Simulation summary

We ran B3LYP on ordered Al0.75In0.25P in #215 (uniaxial strain ε = +1% along [001]) and found that its computed smallest direct gap is 3.006 eV. When HgMgTe3Zn in #44 (+1% (001) biaxial strain) is calculated with PBE0@PBE, the computed smallest direct gap is 2.091 eV. We ran GW (G₀W₀@PBE) on anatase TiO2 in I41/amd and found that its computed smallest direct gap is 4.038 eV. In the lab, it shows a smallest direct gap of 3.5 eV (anatase). When Al2O6PbZr in #155 is calculated with PBE, the computed smallest direct gap is 2.728 eV. We ran HSE06@PBE on wurtzite GaAs in P63mc and found that its computed smallest direct gap is 0.831 eV. Measurements on GaAs (zincblende, F-43m) find a band gap of 1.42 eV (300 K, spectroscopic ellipsometry). When high quartz (silica) (uniaxial strain ε = +2% along [0001]) is calculated with HSE06@PBE, the computed smallest direct gap is 7.623 eV. Experiment gives unstrained SiO2 (P42/mnm) an optical gap of 8.75 eV (single crystal, 290 K, optical absorption threshold). When cobalt carbonate (CoCO3) in #167 (uniaxial strain ε = -1.5% along [0001]) is calculated with HSE06, the computed smallest direct gap is 4.836 eV and the largest spin moment on one atom is 2.746 μB. When MoS3SeW in #156 (-1% (0001) biaxial strain) is calculated with GW (G₀W₀@PBEsol), the computed smallest direct gap is 2.267 eV. When indium phosphate (InPO4) in #65 is calculated with GW (G₀W₀@PBE), the computed smallest direct gap is 2.841 eV. We ran PBE0@PBE on Ge2Si in #119 and found that its computed smallest direct gap is 1.588 eV. We ran HSE06 on zirconium silicate (ZrSiO4) in #65 and found that its computed smallest direct gap is 3.034 eV. When 3R-tungsten disulfide (uniaxial strain ε = -1.6% along [11-20]) is calculated with optB88-vdW, the computed smallest direct gap is 1.886 eV. In the lab, unstrained WS2 (3R, R3m) shows a smallest direct gap of 2.06 eV (77 K, A exciton transition energy, exciton binding not added).